DFT (LDA) run on orthorhombic TiNbGa2 (space group Pmmm, orthorhombic) (remark: without LO-TO splitting) finished: ω_max(Γ) = 277 1/cm
DFT (PBEsol) run on tetragonal NdAu2Ge2 (space group I4/mmm, tetragonal) finished: magnetic moment per atom = 0.7 μ_B/atom
DFT (PBE) run on rhombohedral NbTaCSi (space group R3m, rhombohedral) finished: E_form = -0.4 eV per atom
PBE0 run on InGaSb2 (space group P3m1) (remark: doubtful: the step to a band edge, which was taken from another method's bands, may not hold here) finished: computed bandgap energy = 0.2 eV; vs expt.: Ga0.5In0.5Sb (alloy, F-43m): band gap = 0.43 eV
DFT (PBEsol) run on rhombohedral Ca4HfO6 (space group R-3c, rhombohedral) finished: hole effective mass mh* harmonically averaged over directions = 1.803 m0
DFT (PBE) run on MgCdCo2O4 (space group Pm) (remark: not the ground state) finished: E_form = -1.2 eV per atom
PBE0@PBE run on BiSbTe3, sheet, +0.5% biaxial strain in its plane (remark: doubtful) finished: valence band maximum below the vacuum level = 5.6 eV
PET-OMat-S (machine-learned potential) run on L12 FePd3 (space group Pm-3m) finished: bulk modulus B0 = 145 GPa; vs expt.: bulk modulus = 188 GPa (atomically ordered cubic (Cu3Au type), single crystal, high-pressure single-crystal neutron diffraction)
DFT (LDA) run on monoclinic LiAg2 (space group P2/m, monoclinic), ε = +1.5% along [010], all other strain components zero finished: density of electronic states g(E) within roughly 0.2 eV on either side of the Fermi level = 0.256 states/eV per atom, strain energy Es = 1.363 meV/atom, uniaxial tensile stress (negative in compression) = 1.893 GPa
PET-MAD-S 1.6 (machine-learned potential) run on tetragonal BiCuSeO (space group P4/nmm, tetragonal), -0.8% [100] uniaxial strain finished: strain energy Es = 0.355 meV/atom, uniaxial tensile stress (negative in compression) = -0.791 GPa
PBE+D3(BJ) run on hexagonal MoSSe (space group P-6m2, hexagonal), biaxially strained by +2.4% in the (0001) plane finished: unit cell dimension a = 3.286 Å, lattice parameter c = 12.28 Å, mass density = 5.986 g/cm^3, nearest-neighbor distance averaged over all atoms = 2.480 Å, minimum distance from Mo to its nearest neighbors = 2.433 Å, longest Mo–neighbour distance in the first coordination sphere = 2.528 Å
PBE+D3(BJ) run on ε-InSe (space group P-6m2) finished: mass density = 5.492 g/cm^3, nearest-neighbor distance averaged over all atoms = 2.661 Å, unit cell dimension a = 4.036 Å, lattice parameter c = 16.61 Å, minimum In–neighbor distance d_min = 2.660 Å; vs expt.: a = 4.005, c = 16.64 Å (X-ray diffraction); InSe (phase not stated): density = 5.55 g/cm³
DFT (PBEsol) run on cubic aluminium arsenide (space group F-43m, cubic), using the AlP cell parameters finished: computed Eg (direct) = 2.627 eV; vs expt.: unstrained AlAs (F-43m): smallest direct gap = 3.0 eV (300 K)
DFT (LDA) run on trigonal ordered In0.25Ga0.75Te (space group P3m1, trigonal) finished: E_form = -0.3 eV per atom
PBE+D3(BJ) run on WMo3S5Se3 (space group Pm) finished: lowest Γ-point phonon frequency excluding acoustic modes (imaginary reported as negative) = 30.43 1/cm
MACE-MPA-0 (machine-learned potential) run on HfTaNbN3 (space group Cm), +1.12% shear strain between [001] and [010] finished: strain energy Es = 0.727 meV/atom, σ_shear = 1.879 GPa
r²SCAN+rVV10 run on tetragonal CoAgCuAl (space group I-4m2, tetragonal) (remark: doubtful: it includes the strain energy of another functional's geometry) finished: E_form = 0.0 eV per atom
MACE-MPA-0+D3(BJ) (machine-learned potential) run on rhombohedral Ga5BN6 (space group R3, rhombohedral) (remark: without LO-TO splitting) finished: ω_max(Γ) = 737 1/cm
DFT (PBE) run on Nb3Co8NiGa4 (space group Pm-3m) finished: unit cell dimension a = 5.901 Å
MACE-MPA-0 (machine-learned potential) run on monoclinic Co3PtNi8 (space group C2/m, monoclinic) finished: bulk modulus B0 = 221 GPa
GLLB-SC run on trigonal CaCd2P2 (space group P-3m1, trigonal), biaxially strained by +1% in the (0001) plane finished: average electron effective mass = 0.23 m0
DFT (PBEsol) run on La2ScBiO6 (space group P4/mmm), at 3 GPa finished: computed bandgap energy = 0.0 eV
DFT (PBEsol) run on Hf3ZrO8 (space group P-42m), +1% biaxial strain in the (001) plane, other dimensions held (remark: doubtful) finished: minimum distance from O to its nearest neighbors = 2.055 Å
DFT (PBE) run on tetragonal indium(II) sulfide (space group I4/mcm, tetragonal), ε = +1.5% along [001], all other strain components zero finished: strain energy Es = 1.305 meV/atom, uniaxial tensile stress (negative in compression) = 1.208 GPa